Simulation summary

compound, symmetry, case, method, remark, result, measured
potassium lanthanum gold oxide KLaAu4O8, I-4, -, PBEsol, -, ΔEf -1.1 eV/atom, -
Sb, Fm-3m, -, PBE, -, volume 27 Å3/atom, volume = 24.49 Å³/atom (diffraction)
24R-SiC, -, +0.5% biaxial strain in the (0001) plane, GFN1-xTB (tight binding), -, calculated energy band gap 2.1 eV, "unstrained SiC (24-layer polytype, R3m): band gap = 2.73 eV (the lowest indirect exciton gap, at an unstated temperature)"
gallium aluminum phosphide Ga2AlP3, P3m1, -, PET-OMAD-S+D3(BJ) (machine-learned potential), -, GH 43.96 GPa; isotropic Young's modulus in the Voigt–Reuss–Hill (VRH) scheme 112.6 GPa; elastic stiffness constant C11 153.9 GPa; elastic stiffness constant C12 56.29 GPa; elastic stiffness constant C13 46.29 GPa; elastic stiffness constant C33 162.8 GPa, -
Sc2H3P3O9, P6_3/m, +1.5% biaxial strain in the (0001) plane, r2SCAN, -, calculated energy band gap 5.3 eV, -
hafnium molybdenum sulfide HfMoS4, -, two-dimensional structure, r2SCAN, doubtful, net magnetic moment μ 0.3 μ_B/atom, -
CrTiCN, P4/mmm, -, LDA, not the ground state, calculated energy band gap 0.0 eV, -
scandium lutetium fluoride ScLuF6, P2/m, -, LAK, -, harmonic mean of the directional hole effective masses 2.422 m_e, -
strontium tin bromide SrSnBr4, P4/nmm, -, rVV10, -, harmonic mean of the directional hole effective masses 1.038 m_e, -
K2SiF6, Fm-3m, +1% biaxial strain in the (111) plane, LDA, without LO-TO splitting, highest-frequency Γ mode without LO–TO splitting 746 cm⁻¹, "unstrained K2SiF6 (cubic, Fm-3m): highest zone-centre phonon = 722 cm⁻¹ (powder, infrared and INS)"
Ga8N5P3, P3m1, -, r2SCAN+D3(BJ), -, volume 17 Å3/atom, -
In2GaP2Bi, P3m1, -1% biaxial strain in the (0001) plane, LDA, -, volume 26 Å3/atom, -